ordered Cd0.5Mg0.5SnO3 (space group R3) | MACE-MPA-0 (machine-learned potential) (remark: without LO-TO splitting) | highest zone-center phonon: 601 cm-1
ordered Hg0.25Zn0.75Se0.5Te0.5 (space group P3m1) | Stillinger-Weber (force field) (remark: without LO-TO splitting) | highest zone-center phonon: 316 cm-1
zinc-blende ZnS (space group F-43m), biaxially strained by +2% in the (111) plane, cell otherwise fixed | PET-OMAD-S+D3(BJ) (machine-learned potential) (remark: without LO-TO splitting) | highest zone-center phonon: 276 cm-1 [expt.: unstrained ZnS (F-43m): highest zone-centre phonon = 277 cm⁻¹ (Raman scattering at room temperature)]
intermetallic Mn2NiHgAl4 (space group Pmmm) | PET-OMat-S (machine-learned potential) (remark: without LO-TO splitting) | highest zone-center phonon: 383 cm-1